Computed values

| Crystal | Symmetry | Case | Theory | Volume [Å³ per atom] | lab value |
|---|---|---|---|---|---|
| LaVO4 | I41/a | under an applied pressure of 1.5 GPa | SevenNet-0 (machine-learned potential) | 13.6 | LaVO4 (P21/c) at ambient pressure: volume 13.90 Å³/atom (293 K, diffraction) |
| Sr2Mg2HfScPd4 | C222 | - | optPBE-vdW | 23.3 | - |